DFT results

At the DFT (LDA) level, PbTaNb2O6 (Amm2) shows a formation energy of -2.34 eV/atom. According to Stillinger-Weber (force field), ordered HgSe₀.₄Te₀.₆ (R3m) (ε_biax = +3% in the (001) plane) has a lowest optical phonon at the zone centre (negative if imaginary) of 22.32 cm⁻¹. According to DFT-PBEsol, ordered InP₀.₇₅As₀.₂₅ (R3m) (remark: doubtful: the gap is so narrow that the bands may be inverted) has a hole mass (harmonic mean over directions) of 0.057 m_e. According to PET-OMat-S (machine-learned potential), Ge₅HfN₈ (I-4) has a formation energy of -0.24 eV/atom. At the rev-vdW-DF2 level, ordered PbS₀.₅Se₀.₅ (R-3m) shows a volume of 27.9 Å³/atom. According to DFT (LDA), GaBPAs (P3m1) (-2.4% biaxial strain in the (0001) plane, other dimensions held) has a density of states within about 0.2 eV of the Fermi level of 0.182 states/eV per atom, a mean Fermi velocity of 4.235 10⁵ m/s, an energy relative to the unstrained cell of 15.10 meV/atom and a mean in-plane stress, positive in tension of -6.054 GPa. According to MACE-MPA-0 (machine-learned potential), CaZnO₂ (R-3m) has a volume of 12.1 Å³/atom. At the DFT-PBEsol level, CuPt-ordered Ga₀.₅Al₀.₅As (-4.5% uniaxial deformation along [0001]) shows a lowest optical phonon at the zone centre (negative if imaginary) of 55.61 cm⁻¹. At the PET-MAD-S 1.6 (machine-learned potential) level, AgBeSb (P6₃mc) shows a bulk modulus of 56 GPa. At the DFT-PBEsol level, Zr₄CAs₄ (I4/mmm) (external pressure of 3 GPa) shows a change in volume of -3.361 %. According to MACE-MPA-0 (machine-learned potential), Zr₃HfTi₄Si₈ (Pmm2) has a formation energy of -0.53 eV/atom. According to DFT-PBEsol, a sheet of ordered Zr₀.₅Ti₀.₅S₃ (remark: doubtful) has an ionization energy of 5.74 eV. At the DFT-PBE level, Pd₅CoSi₂Ge (Amm2) shows a density of states within about 0.2 eV of the Fermi level of 0.454 states/eV per atom. At the PET-OMAD-S+D3(BJ) (machine-learned potential) level, α-quartz silica (P3₂21) (biaxially strained by +2% in the (0001) plane, cell otherwise fixed) shows a lowest optical phonon at the zone centre (negative if imaginary) of 122.8 cm⁻¹. At the DFT-PBEsol level, Ba₂ZrGeO₆ (Fm-3m) shows a density of 6.792 g/cm³, a mean distance to the nearest neighbour of 2.133 Å, a lattice constant a of 8.056 Å and a mean distance from the Ge site to its 6 nearest neighbours of 1.934 Å. At the DFT (LDA) level, Ta₂Mo₂CN₃ (P4/mmm) (external pressure of 8 GPa) (remark: doubtful) shows a density of states within about 0.2 eV of the Fermi level of 0.604 states/eV per atom. At the PET-OMat-S (machine-learned potential) level, wurtzite indium antimonide (P6₃mc) (biaxially strained by +3% in the (11-20) plane, cell otherwise fixed) shows an energy relative to the unstrained cell of 16.39 meV/atom and a mean in-plane stress, positive in tension of 2.224 GPa. According to DFT-PBEsol, Pb₂CGe (R3m) (+5.4% [0001]/[1-100] shear strain) has a mean distance to the nearest neighbour of 2.404 Å, a shortest distance from Pb to its first shell of neighbours of 2.277 Å and a longest distance from Pb to its first shell of neighbours of 2.439 Å. According to PET-OMat-S (machine-learned potential), CoNi₃Si₈ (Pmmm) has a volume of 13.1 Å³/atom. According to PET-OMAD-S (machine-learned potential), GaInAs2 (P3m1) has a formation energy of -0.22 eV/atom. At the DFT-PBEsol level, Pd3Co3Si2Ge (Pm) (+2.25% shear strain between [001] and [010]) shows a density of states within about 0.2 eV of the Fermi level of 0.800 states/eV per atom, a spin polarisation near the Fermi level of -44.93 %, a largest spin moment on one atom of 1.053 μB, an energy relative to the unstrained cell of 1.629 meV/atom and a shear stress of 1.808 GPa. According to DFT-r2SCAN, TiV₂NbO₈ (Cmmm) (ε_biax = +2.4% in the (100) plane) has a volume of 11.0 Å³/atom. According to DFT-PBE, Zr₃Co₂Si₇ (Cmmm) has a net magnetic moment of 0.00 μB/atom. At the SevenNet-l3i5 (machine-learned potential) level, γ-TiCu (P4/nmm) (-1.6% uniaxial strain along [100]) shows a volume of 14.3 Å³/atom. Experimentally, unstrained TiCu (P4/nmm) has a volume of 14.22 Å³/atom (diffraction).